First-principles data

half-Heusler TiPtGe [F-43m] | DFT (PBEsol) | lattice constant a: 5.918 Å | mass density: 10.11 g/cm^3 | mean nearest-neighbour (NN) spacing: 2.563 Å | Pt–neighbour distance averaged over the 8 closest atoms: 2.563 Å [measured: a = 5.935 Å (powder, diffraction)]
tetragonal As$_{4}$GeHg$_{2}$Si [I$\bar{4}$, #82], uniaxially strained by +1% along [001] | DFT (r2SCAN) | lattice constant a: 5.920 Å | lattice constant c: 11.32 Å | mass density: 6.706 g/cm^3 | mean nearest-neighbour (NN) spacing: 2.455 Å | shortest Ge nearest-neighbour distance: 2.458 Å | longest center-to-vertex distance in the Ge coordination polyhedron: 2.458 Å
rhombohedral ordered PbS$_{0.6}$Se$_{0.4}$ [R$\bar{3}$m, #166] | DFT (PBEsol) | lattice constant a: 4.229 Å | lattice constant c: 51.79 Å | mass density: 8.011 g/cm^3 | mean nearest-neighbour (NN) spacing: 2.982 Å
3R-copper indium oxide, uniaxially strained by +0.5% along [0001] | DFT (r2SCAN) | lattice constant a: 3.306 Å | lattice constant c: 17.47 Å | mass density: 6.338 g/cm^3 | mean nearest-neighbour (NN) spacing: 1.928 Å | shortest In nearest-neighbour distance: 2.188 Å | longest center-to-vertex distance in the In coordination polyhedron: 2.188 Å [measured: unstrained CuInO2 (3-layer polytype, R-3m): a = 3.29, c = 17.39 Å (powder)]
orthorhombic BeTe$_{2}$Zn [Pmn2$_{1}$, #31], uniaxially strained by -1.2% along [001] | DFT (r2SCAN) | lattice constant a: 4.171 Å | lattice parameter b: 8.370 Å | lattice constant c: 5.812 Å | mass density: 5.395 g/cm^3 | mean nearest-neighbour (NN) spacing: 2.489 Å | shortest Be nearest-neighbour distance: 2.443 Å
trigonal PtSe$_{2}$Te$_{2}$Zr [P3m1, #156], uniaxially strained by +1.5% along [11$\bar{2}$0] | r2SCAN+D3(BJ) | lattice constant a: 3.872 Å | lattice constant c: 11.85 Å | mass density: 7.482 g/cm^3 | mean nearest-neighbour (NN) spacing: 2.675 Å | shortest Se nearest-neighbour distance: 2.569 Å | longest center-to-vertex distance in the Se coordination polyhedron: 2.701 Å
rhombohedral AsGePZn [R3m, #160] | DFT (r2SCAN) | lattice constant a: 3.927 Å | lattice constant c: 19.22 Å | mass density: 4.733 g/cm^3 | mean nearest-neighbour (NN) spacing: 2.342 Å | shortest As nearest-neighbour distance: 2.504 Å | longest center-to-vertex distance in the As coordination polyhedron: 2.573 Å
tetragonal CGe$_{2}$Sn$_{3}$ [I$\bar{4}$m2, #119], uniaxially strained by -2% along [001] | DFT (r2SCAN) | lattice constant a: 4.095 Å | lattice constant c: 17.08 Å | mass density: 5.951 g/cm^3 | mean nearest-neighbour (NN) spacing: 2.458 Å | shortest Sn nearest-neighbour distance: 2.333 Å | longest center-to-vertex distance in the Sn coordination polyhedron: 2.586 Å